Calculated properties

| formula | symmetry | system | method | result | experimental value |
|---|---|---|---|---|---|
| Sr4CuAuSb2 | P4/mmm | - | MN15 | volume 31 Å³/atom | - |
| Pb2ZnTe3 | Immm | - | AM05 | calculated energy gap 0.0 eV | - |
| Ba2La2ZnW2O12 | R-3 | - | DFT-r2SCAN | effective mass of electrons 2.31 m0 | - |
| tetradymite-type Bi2Te2Se | R-3m | +1.5% uniaxial strain along [1-100], other dimensions held | r2SCAN+D4 | calculated energy gap 0.5 eV | unstrained Bi2Te2Se (tetradymite, rhombohedral, R-3m): band gap 0.26 eV (powder, 300 K, diffuse reflectance FT-IR) |
| Nd2InGa | P4/mmm | on the lattice of La2InGa | DFT-r2SCAN | spin polarization near the Fermi level 80.74 %; largest single-site spin moment (m_max) 3.183 μ_B | - |
| GaAl2P3 | P3m1 | uniaxially strained by +1.6% along [0001], zero transverse strain | DFT-r2SCAN | strain energy 2.808 meV per atom; σ (uniaxial, tension positive) 2.805 GPa | - |
| Hf2MoSiC4 | P3m1 | P3m1 order with 30% unlike pairs | DFT-r2SCAN | ρ 8.031 g cm⁻³; mean nearest-neighbour distance 2.006 Å; unit cell dimension a 3.356 Å; lattice parameter c 22.43 Å | - |
| Ba2SnO2S2 | P21/m | - | MACE-MPA-0 (machine-learned potential) | lowest Γ-point phonon frequency excluding acoustic modes (imaginary reported as negative) 33.30 cm^-1 | - |